First-principles data

Q: What does DFT (r2SCAN) give for Ir$_{2}$NiSi [Pnma, No. 62]?
A: The theoretical band gap E$_{g}$ is 0.00 eV.

Task: estimate the r2SCAN+U result for Ba$_{2}$CrF$_{6}$ [P2$_{1}$/c, No. 14].
Answer: atomic volume 17.3 Å³ per atom

Q: What does DFT (r2SCAN) give for B$_{2}$F$_{2}$GeO$_{3}$ [P31m, No. 157]?
A: The crystallographic density D$_{x}$ is 3.77 g/cc, the decomposition energy ΔE$_{d}$ (compound minus competing phases) is -11 meV atom⁻¹ and the cohesive energy per atom is 5.74 eV atom⁻¹.

Task: estimate the r2SCANh result for LiN$_{6}$Na$_{2}$O$_{2}$Sc [Cm, No. 8].
Answer: theoretical band gap E$_{g}$ 4.52 eV

Q: What does r2SCAN+rVV10 give for BaSi2S5 [C2]?
A: The atomic volume is 23.6 Å³ per atom.

Task: estimate the DFT (PBEsol) result for lithium orthoplumbate [Cmcm, No. 63].
Answer: crystallographic density D$_{x}$ 5.07 g/cc
As measured, it has a density of 4.98 g/cm³ (orthorhombic).

Q: What does DFT (r2SCAN) give for TlAgS [Pnma]?
A: The atomic volume is 24.3 Å³ per atom.

Q: What does hybrid DFT (HSE06) give for BLiO$_{3}$Pb [P$\bar{1}$, No. 2]?
A: The theoretical minimum direct energy gap is 4.50 eV.

Q: What does r2SCAN+U+rVV10 give for orthorhombic CoLa$_{2}$O$_{4}$?
A: The magnetization M is 0.00 Bohr magnetons per atom.

Task: estimate the hybrid DFT (HSE06) result for BaBi$_{2}$F$_{8}$ [C2/m, No. 12].
Answer: theoretical minimum direct energy gap 5.79 eV, crystallographic density D$_{x}$ 6.95 g/cc and decomposition energy ΔE$_{d}$ (compound minus competing phases) 4 meV atom⁻¹

Task: estimate the DFT (PBE) result for CsFeHgAs [P4/nmm].
Answer: max. atomic moment 2.20 μ_B, saturation magnetization 0.00 T, absolute spin polarisation at the Fermi level 0.0 % and lowest energy among non-FM spin configurations, referenced to FM -101 meV per magnetic atom

Task: estimate the G0W0 with the Bethe-Salpeter equation (from r2SCAN) result for (H3O)K3(HSO4)4 [P1].
Answer: theoretical optical gap E$_{opt}$ from G_0W_0 plus the Bethe-Salpeter equation 8.20 eV, lowest G₀W₀-BSE excitation energy at Q = 0 8.26 eV and theoretical exciton binding energy included in the optical gap 1.40 eV

Task: estimate the r2SCAN+rVV10 result for B$_{2}$BeO$_{4}$ [Ibam, No. 72].
Answer: theoretical band gap E$_{g}$ 6.29 eV

Q: What does DFT (r2SCAN) give for As$_{4}$Be$_{4}$K$_{3}$ [P$\bar{6}$m2, No. 187]?
A: The G is 17 GPa and the modulus of elasticity is 44 GPa.

Q: What does DFT (r2SCAN) give for LaYbO3 [Pnma]?
A: The max. atomic moment is 0.93 μ_B, the saturation magnetization is 0.16 T and the lowest energy among non-FM spin configurations, referenced to FM is 1 meV per magnetic atom.
Experimentally, it has an ordered moment of 0.87 μB (for Yb, 1.5 K, neutron powder diffraction).

Task: estimate the r2SCAN+rVV10 result for anti-K2NiF4-type Br$_{2}$K$_{4}$O.
Answer: incompressibility 20 GPa

Task: estimate the DFT (r2SCAN) result for F$_{3}$KO$_{3}$Si$_{2}$ [F$\bar{4}$3m, No. 216].
Answer: crystallographic density D$_{x}$ 3.33 g/cc, decomposition energy ΔE$_{d}$ (compound minus competing phases) 244 meV atom⁻¹ and cohesive energy per atom 5.35 eV atom⁻¹

Task: estimate the optB86b-vdW result for Br$_{5}$PdY$_{4}$ [C2/m, No. 12].
Answer: atomic volume 29.1 Å³ per atom

Task: estimate the r2SCAN+rVV10 result for BrISc [P2$_{1}$/m, No. 11].
Answer: atomic volume 31.1 Å³ per atom

Task: estimate the r2SCAN+rVV10 result for anhydrite-type sodium perchlorate.
Answer: crystallographic density D$_{x}$ 2.66 g/cc and cohesive energy per atom 3.02 eV atom⁻¹
When it is measured, the density is 2.5 g/cm³ (orthorhombic, single crystal) and the cohesive energy is 2.818 eV per atom.

Task: estimate the DFT (PBE) result for ScH2(BH4) [Pban].
Answer: magnetization M 0.00 Bohr magnetons per atom

Task: estimate the hybrid DFT (HSE06) result for Mg$_{3}$N$_{4}$W [P$\bar{4}$3m, No. 215].
Answer: theoretical minimum direct energy gap 4.37 eV

Task: estimate the r2SCAN+U result for 2H-strontium nickelate.
Answer: E$_{form}$ -1.85 eV atom⁻¹

Q: What does r2SCAN+U give for CoMn$_{2}$O$_{4}$Zn [P$\bar{4}$2m, No. 111]?
A: The magnetization M is 0.00 Bohr magnetons per atom.